Within rev-vdW-DF2, Sb2S3 (P21/m) is found to have a cell volume per atom of 24.9 Å3/atom. When Sb2S3 (Pnma) is measured, the volume is 24.36 Å³/atom (diffraction).
CCl3F3Si (C2/m) (+2.4% uniaxial strain along [100]) was studied in r²SCAN+D3(BJ)-ATM, where its cell volume per atom equals 21.1 Å3/atom. In experiments on unstrained CCl3F3Si (C2/m), the volume is 21.24 Å³/atom (diffraction).
Within PET-OMat-S (machine-learned potential), orthorhombic AsCuS (Pbcn) is found to have a cell volume per atom of 19.7 Å3/atom. Experiment gives AsCuS (Pnma) a volume of 19.37 Å³/atom (diffraction).
Within MACE-MPA-0 (machine-learned potential), tetragonal Mn2NbNi4Ta (P4/mmm) is found to have a cell volume per atom of 12.9 Å3/atom.
Within r2SCAN, trigonal Ca2O3Y (P-3m1) is found to have a cell volume per atom of 13.7 Å3/atom.
Within optB88-vdW, HfZrI4Cl2 (C2) (+2% biaxial strain in the (001) plane) is found to have a cell volume per atom of 34.4 Å3/atom.
Within PBEsol, tetragonal Cu3NbTe4 (I-42m) is found to have a cell volume per atom of 26.2 Å3/atom.
Within CHGNet 0.3.0 (machine-learned potential), Pb2Zn2S3Te (Amm2) (at 2 GPa) (remark: doubtful: it relaxed to a cell whose proportions differ from the given one's by over 8%) is found to have a cell volume per atom of 26.6 Å3/atom.
Within GFN1-xTB (tight binding), TiPt8 (I4/mmm) (+1% uniaxial strain along [001]) is found to have a cell volume per atom of 16.8 Å3/atom. Experimentally, unstrained TiPt8 (I4/mmm) has a volume of 14.96 Å³/atom (diffraction).
Within MACE-MPA-0 (machine-learned potential), tetragonal Si2Ta2Zr (P4/mbm) is found to have a cell volume per atom of 16.4 Å3/atom.
Mg2SnS4 (I-42m) was studied in LDA, where its cell volume per atom equals 23.8 Å3/atom.
monoclinic As2GaIn3NP (Cm) was studied in PET-OMAD-S+D3(BJ) (machine-learned potential), where its cell volume per atom equals 21.8 Å3/atom.
Within OFR2, orthorhombic Ag2Al (Cmcm) is found to have a cell volume per atom of 16.1 Å3/atom.
monoclinic In3S2Te2 (C2/m) was studied in PBEsol, where its cell volume per atom equals 25.9 Å3/atom.
Within r2SCAN, tetragonal BaCaCuGe3Zn4 (P-4m2) (-3% (001) biaxial strain) is found to have a cell volume per atom of 19.1 Å3/atom.
monoclinic Al2Ga2In2SeTe5 (Cm) was studied in HSE06+D3, where its cell volume per atom equals 32.0 Å3/atom.
Within r²SCAN+rVV10, Sn9C7 (P3m1) is found to have a cell volume per atom of 17.9 Å3/atom.
monoclinic Br6HfHg3Se2 (P2_1/c) was studied in PET-OMat-S (machine-learned potential), where its cell volume per atom equals 33.3 Å3/atom.
Within rVV10, monoclinic CH5NO2 (Pc) (at 4 GPa) is found to have a cell volume per atom of 7.4 Å3/atom.
Within PBEsol, rhombohedral CdIn4P4S (R3m) (+2% (0001) biaxial strain) is found to have a cell volume per atom of 26.0 Å3/atom.
triclinic C4H5BrN2O (P-1) (at 2 GPa) was studied in PET-MAD-S 1.6+D3(BJ) (machine-learned potential), where its cell volume per atom equals 9.5 Å3/atom. As measured, C4H5BrN2O (P-1) at ambient pressure has a volume of 11.53 Å³/atom (293 K, diffraction).
monoclinic CoPt5 (C2/m) (at 16 GPa) was studied in HSE06, where its cell volume per atom equals 14.0 Å3/atom.
Within PBEsol, tetragonal SeSn3Te2 (I4/mmm) (at 3 GPa) is found to have a cell volume per atom of 28.0 Å3/atom.
Within r²SCAN+rVV10, gamma-TiAl (P4/mmm) (+1.5% uniaxial strain along [110]) is found to have a cell volume per atom of 16.1 Å3/atom.